Calculated properties

rev-vdW-DF2 predicts that a sheet of BAs in P63/mmc (2 layers) has a theoretical E_gap of 0.3 eV. In the lab, bulk BAs (F-43m) shows a band gap of 1.8 eV (approximate value).
GGA-PBEsol predicts that monoclinic Ga3P2As in Cm has a theoretical E_gap of 1.2 eV.
LDA gives the (100) surface plane of tetragonal BiCuSeO in P4/nmm (film thickness 3.9 Å) a theoretical E_gap of 0.3 eV. In the lab, bulk BiCuSeO (tetragonal ZrSiCuAs-type, P4/nmm) shows a band gap of 0.84 eV (powder, UV-Vis-NIR diffuse reflectance).
GGA-PBEsol gives the (001) surface of WAl12 in Im-3 (7.5 Å film) a theoretical E_gap of 0.0 eV.
HSE06@PBE predicts that InGaAlP3 in Imm2 has a theoretical E_gap of 2.1 eV.
LDA predicts that monoclinic ordered In0.8Al0.2P0.8As0.2 in Cm has a theoretical E_gap of 0.5 eV.
GGA-PBE gives the (0001) surface of ilmenite-type LiTaO3 in R-3 (9.7 Å film) a theoretical E_gap of 4.6 eV. When bulk LiTaO3 (R3c) is measured, the band gap is 4.5 eV (UV absorption edge).
HSE06@PBE gives a two-dimensional crystal of orthorhombic GaTeCl in Pnnm (3-layer slab) a theoretical E_gap of 2.9 eV.
LDA gives the (001) surface plane of tetragonal YInN2 in I41/amd (film thickness 9.3 Å) a theoretical E_gap of 0.0 eV.
HSEsol gives a two-dimensional crystal of TiSeTe a theoretical E_gap of 0.6 eV.
GGA-PBE gives 3C-silicon carbide in F-43m a theoretical E_gap of 1.4 eV. Experiment gives it a band gap of 2.4 eV (3C, indirect, low temperature).
LDA predicts that a two-dimensional crystal of BiVC2 has a theoretical E_gap of 0.7 eV.
LDA predicts that the (110) surface plane of tetragonal Ti2ZrCN2 in I4mm (film thickness 6.5 Å) has a theoretical E_gap of 0.0 eV.
HSE06@PBE predicts that the (10-10) surface plane of hexagonal Mg3SeTe2 in P63mc (film thickness 3.9 Å) has a theoretical E_gap of 3.4 eV.
GGA-PBE predicts that rhombohedral MgRuN2 in R3m has a theoretical E_gap of 0.0 eV.
GGA-PBEsol gives trigonal magnesium silicon nitride in P3m1 a theoretical E_gap of 1.5 eV. In the lab, MgSiN2 (Pna21) shows a band gap of 5.6 eV (X-ray emission and absorption).
PBE+D3(BJ) predicts that a two-dimensional crystal of orthorhombic arsenic in Cmce (5-layer slab) has a theoretical E_gap of 0.0 eV. When bulk As (black arsenic, Cmce) is measured, the band gap is 0.3 eV (direct, bulk).
GGA-PBEsol gives Cd2Sn4S3Se3 in P2/m a theoretical E_gap of 0.0 eV.
r²SCAN predicts that the (11-20) surface plane of trigonal Hf2TiCN2 in P3m1 (film thickness 4.7 Å) has a theoretical E_gap of 0.0 eV.
HSE gives cubic ordered AlSb0.25As0.75 in P-43m a theoretical E_gap of 1.4 eV.
GGA-PBEsol predicts that the (11-20) surface plane of rhombohedral MnAsO3 in R3m (film thickness 8.2 Å) has a theoretical E_gap of 0.0 eV.
PBE+D3(BJ) gives a film, in (110) orientation, of indium(III) nitride (roughly 8 Å in thickness, outermost In sites occupied by Ga) a theoretical E_gap of 0.0 eV.
BLYP gives the (11-20) surface plane of trigonal LuYO3 in P3m1 (film thickness 7.2 Å) a theoretical E_gap of 3.0 eV.
PW91 gives the (101) surface plane of L10 NiPt (film thickness 17.4 Å) a theoretical E_gap of 0.0 eV. Measurements on bulk Pt0.5Ni0.5 (alloy, disordered fcc, Fm-3m) find a band gap of 0 eV (a metal, no gap).